r²SCAN+SOC run on Nb11Os (Immm, no. 71) finished: mean atomic volume = 18 A^3/atom
r2SCAN meta-GGA run on NaLa2TaSO5 (Pc, no. 7) finished: mean atomic volume = 17 A^3/atom
HISS run on BaGa (R-3m), +1.5% uniaxial strain along [11-20] finished: mean atomic volume = 40 A^3/atom
EAM (force field) run on W3Fe5 (P4/mmm), at 4.5 GPa finished: mean atomic volume = 13 A^3/atom
SevenNet-0 (machine-learned potential) run on LaRhP (P63/mmc) finished: mean atomic volume = 21 A^3/atom
HSE06 hybrid DFT run on LaZrNi4Ga2 (P-6m2, no. 187) finished: mean atomic volume = 16 A^3/atom
Stillinger-Weber (force field) run on zinc monoselenide (P6422, no. 181) finished: mean atomic volume = 22 A^3/atom [lab value: ZnSe (F-43m): volume = 22.55 Å³/atom (diffraction)]
r2SCAN meta-GGA run on PtCoO2 (R-3m), +1.5% biaxial strain in the (10-10) plane finished: mean atomic volume = 10 A^3/atom